formula; symmetry; case; method; remark; result; measured
CuAlTe2; I-42d; -1.5% biaxial strain in the (100) plane; HSE06; -; V/N 27.3 Å3/atom; -
B8 BaO; -; -; PBEsol; -; "average κL at 300 K 4.237 W/m-K; κ_lat ⊥ c at 300 K 3.927 W/m-K; c-axis lattice thermal conductivity at 300 K 4.856 W/m-K; directionally averaged lattice thermal conductivity at 300 K without isotope scattering 4.246 W/m-K"; BaO (Fm-3m): thermal conductivity = 2.3 W/(m K) (300 K), thermal conductivity = 3 W/(m K) (ceramic, 298 K)
Al4NPAs2; P-4m2, tetragonal; -; PBEsol; doubtful; "orientationally averaged electronic relative permittivity εr,∞ 9.554; average κL at 300 K 19.02 W/m-K; κ_lat ⊥ c at 300 K 21.97 W/m-K; c-axis lattice thermal conductivity at 300 K 13.11 W/m-K; directionally averaged lattice thermal conductivity at 300 K without isotope scattering 19.02 W/m-K; isotropically averaged refractive index n(λ → ∞) 3.091"; -
BaPdInGa; R3m, rhombohedral; -; r²SCAN+SOC; -; V/N 27.0 Å3/atom; -
Cd3HgS3Te; Cm, monoclinic; -; PET-MAD-S 1.6 (machine-learned potential); -; V/N 27.7 Å3/atom; -
Nb3Rh; P4/mmm, tetragonal; -; r2SCAN; -; "N(E) within ~0.2 eV of EF 0.825 states/eV per atom; average Fermi velocity 4.013 10⁵ m/s; ΔE relative to Pm-3n 65.03 meV per atom"; -
BaIr2P2; I4/mmm; -; PBEsol; -; V/N 19.4 Å3/atom; volume = 19.58 Å³/atom (diffraction)
SrZn2AlSi; Imm2, orthorhombic; -; optB86b-vdW; -; E_form -0.35 eV per atom; -
Fr2K2Br3Cl; Pm; -; r2SCAN; doubtful; directional harmonic mean hole mass ⟨1/mh*⟩⁻¹ 2.009 m0; -
Zr2Ni2Sn; Cmmm, orthorhombic; -; r2SCAN; without LO-TO splitting; top zone-centre optical mode 251 cm^-1; -
BaCa3P4As4; Cm; -; BEEF-vdW; -; V/N 24.2 Å3/atom; -
WZ InAs; -; uniaxial [11-20] strain of +2%; vdW-DF3-opt2; -; lowest zone-center optical phonon frequency (negative if imaginary) 36.34 cm^-1; -
ZrSn2S6; R-3, rhombohedral; -; r²SCAN+rVV10; doubtful: it includes the strain energy of another functional's geometry; E_form -0.95 eV per atom; -
Rb2CdThSe4; P2/m, monoclinic; -; PBEsol; without LO-TO splitting; top zone-centre optical mode 174 cm^-1; -
Sr4SbAs; Cmcm; -; r2SCAN; -; E_form -1.04 eV per atom; -
HfSe; P-6m2; -; PBEsol; without LO-TO splitting; top zone-centre optical mode 219 cm^-1; -